DFT results

[DFT (PBEsol)] AuZn (P4/nmm): computed bandgap = 0.0 eV; vs observed: AuZn (CsCl type, Pm-3m): band gap 0 eV (a metal, no gap)
[r2SCAN+D3(BJ)] CdHg2S3 (P3m1): computed bandgap = 0.2 eV
[DFT (PBEsol)] InPdPtSc (F-43m): E_f = -0.9 eV atom⁻¹
[r2SCAN meta-GGA] Ba4O8SiSn (Pm) (remark: doubtful): directional harmonic mean hole mass ⟨1/mh*⟩⁻¹ = 4.955 m_0
[r2SCAN-L] MgScCu2Ag2 (Imm2): E_f = -0.1 eV atom⁻¹
[r2SCAN meta-GGA] Sc2AgSn (Fm-3m): V/N = 21 A^3/atom
[BLYP] Cu4YZn2 (I4/mmm) (remark: doubtful: it includes the strain energy of another functional's geometry): E_f = -0.2 eV atom⁻¹
[PET-OMAD-S (machine-learned potential)] In2Al4P3As3 (P3m1), +1% biaxial strain in the (0001) plane: ΔE vs. the undeformed cell = 2.101 meV per atom, average in-plane stress (tensile positive) = 1.414 GPa
[SevenNet-l3i5 (machine-learned potential)] Co2GaY3 (P4/mmm): elastic tensor component C11 = 130.0 GPa, elastic tensor component C12 = 59.89 GPa, elastic tensor component C13 = 66.38 GPa, elastic tensor component C33 = 105.5 GPa, elastic tensor component C44 = -2.78 GPa
[SevenNet-l3i5 (machine-learned potential)] fluorite CaF2, sheared by +1.12% between the [110] and [001] axes: ΔE vs. the undeformed cell = 0.155 meV per atom, τ_shear = 0.315 GPa
[r2SCAN meta-GGA] AgCuZn (P3m1) (remark: doubtful): conduction-electron mean free path at room temperature = 18.13 nm
[PET-OMat-S (machine-learned potential)] Cu2P2Zr (P-3m1), uniaxially strained by +4.5% along [0001], zero transverse strain: lowest zone-center optical phonon frequency (negative if imaginary) = 98.89 cm-1
[r2SCAN meta-GGA] SnSi2Ge3 (I-4m2): E_f = 0.1 eV atom⁻¹
[HSE06 hybrid DFT] Cd2HgMgSSe3 (Pm): computed lowest direct bandgap = 1.435 eV
[HISS] KInSe (Cmcm): conduction-band effective mass = 0.16 m_0
[ωB97X] CdHgS3SeZn2 (Amm2): computed lowest direct bandgap = 6.036 eV
[DFT (PBEsol)] Al2Hf (P6/mmm): E_f = -0.3 eV atom⁻¹
[r2SCAN meta-GGA] BaC4CaN4S4 (C2) (remark: doubtful): directional harmonic mean hole mass ⟨1/mh*⟩⁻¹ = 2.061 m_0
[RPA@r2SCAN] GaHfTiZn (I-4m2): E_f = -0.3 eV atom⁻¹
[PET-OMat-S (machine-learned potential)] GeMn4Sn3Sr4 (I4mm) (remark: not the ground state; doubtful: the cell and its end members may not have kept one structure): energy relative to the composition-weighted average of SrMnSn and SrMnGe in their P4/nmm forms = 11.65 meV per atom
[r2SCAN+D3(BJ)-ATM] BrIS2V (P-1): E_f = -0.8 eV atom⁻¹
[B3PW91] In3Al2P5 (I-4m2): computed lowest direct bandgap = 2.423 eV; vs observed: In3Al2P5 (alloy, P63mc): band gap 2.23 eV (nanostructure, 300 K, photoluminescence)
[r2SCAN meta-GGA] AlB2N3 (Imm2), at 2 gigapascals: first-shell B bond distance (max.) = 1.635 angstrom, ΔV/V0 = -0.640 %
[r2SCAN meta-GGA] CsMnSe2 (I-4m2): E_f = -1.0 eV atom⁻¹